First-principles data

We ran PBEsol on the (11-20) facet of CdMgTe2 in R3m (4.6 Å thick) and found that its electron affinity is 3.3 eV. When Ga5AlIn2N2As6 in Cm is calculated with PBE+D3(BJ) (remark: doubtful: it includes the strain energy of another functional's geometry), the mixing energy relative to InGa3NAs3 and InAl3NAs3 in the Pmm2 structure is -7.505 meV per atom. When the (001) facet of MgCaSi in Pnma (4.1 Å thick) is calculated with PBE (remark: doubtful: it includes the strain energy of another functional's geometry), the γ_surf is 0.8 J/m2. When the (10-10) facet of NiMnTe2 in P-3m1 (10.4 Å thick) is calculated with PBEsol, the average nearest-neighbor distance is 2.601 Å, the distance between the top and bottom atomic planes of the slab is 9.193 Å and the shortest interatomic contact is 2.547 Å. When a freestanding sheet of GeSb2S2Te2 in R3m (thickness 1 layer) is calculated with LDA (remark: doubtful), the electron affinity is 5.0 eV. We ran PBE+D3(BJ) on WCu2S2Se2 in Fmm2 and found that its a is 7.622 Å, its b is 7.815 Å, its lattice parameter c is 10.17 Å, its density is 5.841 g/cm3, its average nearest-neighbor distance is 2.298 Å and its mean interlayer distance is 5.087 Å. We ran revPBE on the (11-20) surface of InGaP2 in P3m1 (6.1 Å film) (remark: doubtful: it includes the strain energy of another functional's geometry) and found that its γ_surf is 0.5 J/m2. When N substituting for O (next to 1 Ga and 3 In) in InGaO3 in Cm (16.7% N) is calculated with PBE, the a is 13.34 Å, the b is 3.272 Å, the lattice parameter c is 6.155 Å, the average distance from the impurity site to the 4 nearest atoms is 2.141 Å and the volumetric strain based on volume per atom is 2.447 %. We ran PBEsol on the (001) facet of PbGeO3 in C2/m (20.1 Å thick) and found that its ionization potential is 5.3 eV. When S substituting for P in GaAl3P2Sb2 in P-4m2 (1 in 8) is calculated with PBE, the substitutional energy is 0.3 eV. We ran PBE on the (110) facet of chalcopyrite MgSiN2 in I-42d (9.8 Å thick) and found that its γ_surf is 2.0 J/m2. We ran PBEsol on In3As2Sb in I-4m2 and found that its heat of formation is -0.1 eV per atom. We ran PBE on a thin (100)-oriented layer of ZrO2 (around 8 Å in thickness) and found that its computed minimum direct band gap is 3.573 eV. When a neutral Al-on-P antisite in wurtzite AlP (36-atom supercell) is calculated with LDA (remark: doubtful: the moment doesn't fit the electron count, so bands are partly filled on this k-mesh), the total magnetic moment per cell is 0.500 μ_B and the highest spin moment of any atom is 0.187 μ_B. When Pb4TeSe3 in Pm-3m is calculated with LDA (remark: doubtful: it includes the strain energy of another functional's geometry), the mixing energy relative to PbTe and PbSe in the Fm-3m structure is 27.64 meV per atom. When a neutral missing O atom (site 3 of 5) in WHfO5 in Pm (28-atom supercell) is calculated with PBE, the maximum host-atom displacement Δr_max is 1.400 Å. In experiments on the (111) surface of SrF2 (Fm-3m), the surface energy is 0.42 J/m² (single crystal, (111) face, cleavage). We ran PBE+D4 on the (111) facet of cubic SrF2 in Fm-3m (10.0 Å thick) (remark: doubtful: it includes the strain energy of another functional's geometry) and found that its γ_surf is 0.4 J/m2. When a Mn atom occupying a W lattice site in WThB4 in Cmmm (1 of 4 replaced) is calculated with r²SCAN, the a is 7.502 Å, the b is 9.648 Å, the lattice parameter c is 3.747 Å, the average distance from the impurity site to the 11 nearest atoms is 2.448 Å and the volumetric strain based on volume per atom is -0.589 %. We ran PET-OMat-S (machine-learned potential) on the (10-10) facet of Al2NbCs3C3 in P-62m (5.4 Å thick) and found that its γ_surf is 0.4 J/m2. We ran r²SCAN on the (101) facet of In2Ni in I4/mcm (10.5 Å thick) and found that its electron work function is 4.3 eV. When GaPd2Sb in Pmn2_1 is calculated with PBE (remark: doubtful: it includes the strain energy of another functional's geometry), the heat of formation is -0.5 eV per atom. In the lab, ZrC (Fm-3m) shows a = 4.698 Å (face-centred cubic) and a density of 6.51 g/cm³. We ran PBEsol on cubic ZrC and found that its a is 4.669 Å, its density is 6.737 g/cm3, its average nearest-neighbor distance is 2.334 Å and its average distance between C and its 6 nearest neighbours is 2.334 Å. Measurements on Si (Fd-3m) find a volume of 20.02 Å³/atom (298 K, diffraction). When β-tin Si in I41/amd is calculated with GFN1-xTB (tight binding), the cell volume per atom is 17 Å³ per atom. Measurements on bulk CuAl0.5Ga0.5O2 (alloy, R-3m) find a band gap of 2.84 eV (optical absorption). When the (11-20) facet of GaAlCu2O4 in P-3m1 (4.4 Å thick) is calculated with PBE+D3(BJ), the computed bandgap energy is 0.9 eV. We ran PBE on In2RuLi in Fm-3m and found that its N(E) within ~0.2 eV of EF is 0.493 states/eV per atom and its mean magnitude of the group velocity on the Fermi surface is 6.462 10⁵ m/s. We ran PET-OMAD-S (machine-learned potential) on a P atom occupying an As lattice site in Ni2CaAs2 in I4/mmm (1 of 10 replaced) and found that its substitutional energy is -0.7 eV. We ran WC on a Cl atom occupying a Se lattice site in Cu3Se2 in Cm (1 of 12 replaced) (remark: doubtful: it includes the strain energy of another functional's geometry) and found that its substitutional energy is -0.2 eV. When a neutral missing Ga atom in corundum-type Ga2O3 (40-atom simulation cell, Ga-rich chemical potentials) is calculated with LDA, the E_form is 9.9 eV. When a freestanding sheet of Mo2S3Se in P2_1/m (number of layers: 2) is calculated with PBE+D3(BJ), the average nearest-neighbor distance is 2.421 Å, the thickness d from the bottommost to the topmost atom is 9.453 Å and the mean interlayer distance is 6.260 Å. We ran PBEsol on C15 TiCo2 in Fd-3m and found that its N(E) within ~0.4 eV of EF is 1.395 states/eV per atom. We ran PBE on the (001) facet of TiMgO3 in C2/m (6.4 Å thick) and found that its ionization potential is 6.9 eV. When Ti substituting for In in InGa2N3 in P63mc (1 in 6) is calculated with PBE, the computed largest gap near EF is 0.519 eV and the computed HOMO-LUMO energy gap ΔEHL is 0.000 eV.